DFT results

compound & symmetry & system & method & result & lab value \\
\hline
zincblende zinc(II) sulfide & F-43m & at 9 gigapascals & PBEsol & volume 17 Å³ per atom & ZnS (F-43m) at ambient pressure: volume 19.84 Å³/atom (diffraction) \\
w-boron nitride & P63mc & +1.6% biaxial strain parallel to (11-20) & PBE & hole mass (harmonic mean over directions) 0.686 m_e & - \\